Computed values

Q: What does HSE06@PBE give for AgAsO2 (C2) (+0.5% uniaxial strain along [001])?
A: The calculated energy band gap is 3.6 eV.

Q: What does r²SCAN give for rock-salt SnTe (under 1.5 GPa) (remark: doubtful: the gap is so narrow that the bands may be crossed or inverted)?
A: The calculated energy band gap is 0.0 eV.
As measured, SnTe (Fm-3m) at ambient pressure has a band gap of 0.2 eV.

Q: What does PBEsol give for AlF5Fe (Immm) (+1.5% uniaxial strain parallel to [010])?
A: The calculated energy band gap is 0.4 eV.

Q: What does LAK give for Mn5Si3-type Nb5Si3?
A: The calculated energy band gap is 0.0 eV.
As measured, Nb5Si3 (I4/mcm) has a band gap of 0 eV (metallic, no gap).

Task: estimate the GW (G0W0@PBEsol) result for ordered Hf0.5Zr0.5O2 (Cmmm) (+1% uniaxial strain parallel to [001]).
Answer: calculated energy band gap 5.3 eV

Task: estimate the PBEsol result for BiAsO4 (Cmmm) (on the lattice of BiVO4).
Answer: calculated energy band gap 0.0 eV

Q: What does optB88-vdW give for Al2Ru (I4/mmm) (-0.5% isotropic strain within the (001) plane)?
A: The calculated energy band gap is 0.0 eV.
Measurements on unstrained Al2Ru (Fddd) find a band gap of 0.3 eV (polycrystal, 95% dense, Arrhenius fit of resistivity above 500 K).

Task: estimate the HSE06@PBE result for Sr3PbF8 (Cmmm) (on the lattice of Ca3PbF8).
Answer: calculated energy band gap 6.4 eV

Q: What does HSE06@PBE give for Ga2Se4Zn (Ama2) (-0.5% isotropic strain within the (001) plane)?
A: The calculated energy band gap is 1.8 eV.
Experimentally, unstrained Ga2Se4Zn (phase not stated) has a band gap of 2.2 eV (298 K, approximate).

Task: estimate the WC result for a 2D slab of GeS2 (uniaxial strain of +3% in the sheet plane, transverse to the shortest primitive vector, no Poisson relaxation).
Answer: calculated energy band gap 1.1 eV

Task: estimate the HSE06@PBE result for MgO4Sn2Zn (P4/nmm).
Answer: calculated energy band gap 2.1 eV

Q: What does GW (G0W0@PBE) give for Al2As3Ga (P3m1)?
A: The calculated energy band gap is 1.7 eV.

Task: estimate the PBE result for Co6Cu (P-3m1).
Answer: calculated energy band gap 0.0 eV

Task: estimate the r2SCAN+D3(BJ) result for GeSiAs2O (Cc) (on the lattice of GeSiSb2O).
Answer: calculated energy band gap 1.3 eV

Task: estimate the HSE06@PBE result for monoclinic AlNbO4 ([001]–[010] shear strain: +3.6%).
Answer: calculated energy band gap 5.7 eV

Task: estimate the PBE result for La3Si2N3O4 (Immm).
Answer: calculated energy band gap 1.0 eV

Q: What does B3LYP give for MoSSe (P-6m2) (+1.5% isotropic strain within the (0001) plane)?
A: The calculated energy band gap is 1.2 eV.
Experimentally, MoSSe (P3m1) has an optical gap of 1.78 eV (film, 1 layer, 0 K, photoluminescence of the neutral exciton).

Q: What does PBE+D3(BJ) give for rock-salt BaSe (Fm-3m) (biaxially strained by +1.5% in the (001) plane, cell otherwise fixed)?
A: The calculated energy band gap is 1.9 eV.
Measurements on unstrained BaSe (Fm-3m) find a band gap of 3.7 eV.

Task: estimate the HSE06 result for ordered Hf0.5Ti0.5S2 (P-3m1) (-2% isotropic strain within the (0001) plane).
Answer: calculated energy band gap 0.7 eV

Q: What does PBE give for PtRhRu2 (P2/m) (under 5 GPa)?
A: The calculated energy band gap is 0.0 eV.

Q: What does PBE+D3 give for thortveitite-type As2Cd2O7?
A: The calculated energy band gap is 1.8 eV.

Task: estimate the HSE06@PBE result for α-Li3N (biaxially strained by +1% in the (0001) plane, cell otherwise fixed).
Answer: calculated energy band gap 2.0 eV
In experiments on unstrained Li3N (hexagonal alpha-Li3N, P6/mmm), the band gap is 2.18 eV (single crystal, optical measurement).

Task: estimate the revPBE result for As3GaIn2 (Imm2) (lattice parameters set to In2GaP3 values).
Answer: calculated energy band gap 0.3 eV

Q: What does PBE+D3(BJ) give for Cl4I4SbV (Pmmm) ([100]–[001] shear strain: +4.5%)?
A: The calculated energy band gap is 0.0 eV.